Q: What does r2SCAN give for ZnCdMgTe2Se [C2, No. 5]?
A: The static relative permittivity is 9.4.

Task: estimate the PBEsol result for GaNaSSe [I212121, No. 24].
Answer: static relative permittivity 9.1

Q: What does PBEsol give for Zn4SeS2Te [I-4, No. 82] (+1% biaxial strain in the (100) plane)?
A: The static relative permittivity is 10.4.

Task: estimate the PBEsol result for YKS2 [R-3m, No. 166] (+2% biaxial strain in the (11-20) plane).
Answer: static relative permittivity 12.6

Task: estimate the r2SCAN result for MgCdSSe [R3m, No. 160] (-1.5% biaxial strain in the (0001) plane).
Answer: static relative permittivity 7.8

Task: estimate the PBEsol result for GaZn2LiS4 [I-42m, No. 121] (at 10 GPa).
Answer: static relative permittivity 7.7

In experiments on ZnWO4 (P2/c), the static permittivity is 15 (microwave permittivity).
Task: estimate the PBEsol result for zinc tungstate [I41/a, No. 88].
Answer: static relative permittivity 29.5

Task: estimate the PBEsol result for ScInO3 [R3c, No. 161].
Answer: static relative permittivity 16.8

Experiment gives Ca3WO6 (P21/c) a static permittivity of 15.3 (polycrystal, microwave dielectric measurement).
Task: estimate the PBEsol result for double perovskite tricalcium tungstate.
Answer: static relative permittivity 26.7

When unstrained Si3N4 (amorphous) is measured, the static permittivity is 7.5.
Task: estimate the PBEsol result for cubic silicon nitride (+1.8% shear strain between [001] and [110]).
Answer: static relative permittivity 12.6

Task: estimate the PBEsol result for Au2SrBa4O8 [I4/mmm, No. 139] (remark: doubtful).
Answer: static relative permittivity 24.7

Task: estimate the r2SCAN result for HfK2F4BrCl [Cm, No. 8] (at 6 GPa).
Answer: static relative permittivity 6.6